Calculated properties

LiBa₄Ta₃O₁₂ (P6₃mc)
functional: DFT (LDA)
remark: of the electrons alone, at long wavelengths
optical index n: 2.19
n_max − n_min: 0.0631

AgSbO3 (Fd-3m), on the r2SCAN structure
functional: hybrid DFT (HSE06)
calculated band-gap energy: 2.11 eV
observed: optical gap = 2.3 eV (at room temperature, by spectroscopic ellipsometry, on a polished pressed pellet)

FeSi-type osmium monosilicide (P2₁3)
functional: revPBE+D3
unit-cell parameter a: 4.711 Å
observed: a = 4.729 Å

orthorhombic palladium diselenide
functional: HSEsol
calculated band-gap energy: 1.00 eV
observed: band gap = 0.5 eV (layered pentagonal, optical transmission and reflection)